Zr3S2Se4 [No. 146] (under uniaxial strain of -2% in the [0001] direction) was studied in HSE06+D3, where its calculated direct band gap equals 1.919 eV, its E(ε) − E(0) equals 0.907 meV atom⁻¹ and its tension-positive uniaxial stress equals -0.535 GPa.

La2Ag2Al [Immm] was studied in SevenNet-0 (machine-learned potential), where its formation energy from the elements equals -0.34 eV atom⁻¹.

Ag5Pt [No. 65] was studied in GGA-PBEsol, where its θ_D from elastic constants equals 246.6 K.

Within HSE, L12 Zn3Nb is found to have a DOS near E_F (about ±0.2 eV) of 0.291 states/eV per atom and an average band velocity magnitude at E_F of 6.626 10⁵ m/s.

SrGe2I6 [No. 12] was studied in r²SCAN+rVV10, where its calculated direct band gap equals 2.631 eV.

Within HSE, cubic GaSb ((001) in-plane biaxial strain of -2%) is found to have a calculated VBM–CBM gap of 0.91 eV. When unstrained GaSb (F-43m) is measured, the band gap is 0.8 eV (80 K, optical absorption edge).

Within r²SCAN, BaSr2CaTa2O9 [P-3m1] (remark: doubtful: the cell and its end members may not have kept one structure) is found to have an energy of mixing ΔE_mix (reference states: Ba3CaTa2O9 and Sr3CaTa2O9, both in space group P-3m1) of 8.961 meV atom⁻¹.

SnHfO4 [No. 141] was studied in DFT-LDA, where its volume per atom equals 12.5 Å³/atom.